- BaAg2AlSe4 (I222), neutral Ag-on-Al antisite, 32-atom cell, from the pure elements: DFT-HSE06 (remark: doubtful: it includes the strain energy of another functional's geometry) ΔEf 3.99 eV
- Ge6S3Se2Te (Cm): DFT-PBEsol computed maximum bandgap in the neighbourhood of the Fermi energy 0.210 eV, computed gap between the highest occupied and lowest unoccupied levels 0.210 eV
- distrontium stannate (P4₂/ncm, No. 138), Bi(Sn) defect, substituted fraction x = 1/4: DFT-HSE06 computed maximum bandgap in the neighbourhood of the Fermi energy 1.783 eV, computed gap between the highest occupied and lowest unoccupied levels 0.000 eV [experimental value: undoped Sr2SnO4 (Cmce): optical gap = 4.6 eV (roughly, at an unstated temperature, by optical absorption)]
- zinc tungsten oxide (P2/c, No. 13), Sc(Zn) defect, substituted fraction x = 1/4: DFT-PBEsol ΔE_sub -4.10 eV
- barium palladium aluminum boride (Ba₂Pd₆AlB) (C2/m, No. 12), V(Ba)⁰ defect, 30-site supercell: DFT-HSE06 near-Fermi-level density of states (DOS, window half-width ≈ 0.4 eV) 0.283 states/eV per atom
- Sn₃Ge₄Si₅ (Cm, No. 8), In(Sn) defect (next to 2 Ge, 1 Si and 1 Sn), substituted fraction x = 1/6: DFT (LDA) near-Fermi-level density of states (DOS, window half-width ≈ 0.4 eV) 0.114 states/eV per atom
- palladium(II) selenite, Pd(Se)⁰ defect in a sheet, 40-site supercell: r2SCAN+rVV10 (remark: doubtful) E_vac − E_CBM 4.67 eV
- Na2TiO3 (C2/c), (001) surface, 10.0 Å film: DFT-r2SCAN ionisation energy 5.34 eV